Q: What does DFT-r2SCAN give for ZrCuAg [I4mm]?
A: The mean density of states in a window of roughly ±0.2 eV centred on EF is 0.509 states/eV per atom, the average electron speed at the Fermi level is 2.761 10⁵ m/s, the free-carrier plasma energy averaged over all directions is 2.618 eV, the intraband plasma energy for polarisation parallel to the basal plane is 2.966 eV, the Drude plasma frequency for light polarized along c is 1.725 eV and the direction-averaged ρλ is 23.86 10⁻¹⁶ Ω m².

Q: What does DFT-PBEsol give for Ag3BiS4 [I-42m] (remark: without LO-TO splitting)?
A: The highest-frequency Γ mode without LO–TO splitting is 261 1/cm.

Task: estimate the SevenNet-0 (machine-learned potential) result for Ni3In2Se2 [R-3m] (at 8 GPa) (remark: without LO-TO splitting).
Answer: highest-frequency Γ mode without LO–TO splitting 338 1/cm

Task: estimate the DFT (LDA) result for monoclinic copper tantalum oxide CuTaO3 [C2/m].
Answer: theoretical Eg (direct) 1.636 eV
When CuTaO3 (R-3c) is measured, the band gap is 2.23 eV (powder, diffuse reflectance).